{"compound": "Zr4PtSi", "space_group": "P4/mcc", "method": "DFT (PBEsol)", "average volume per atom [Å³ per atom]": 19}
{"compound": "Heusler TiFe2Sn", "space_group": "Fm-3m", "method": "HSE06 hybrid DFT", "average volume per atom [Å³ per atom]": 13, "experiment": "volume = 14.01 Å³/atom (diffraction)"}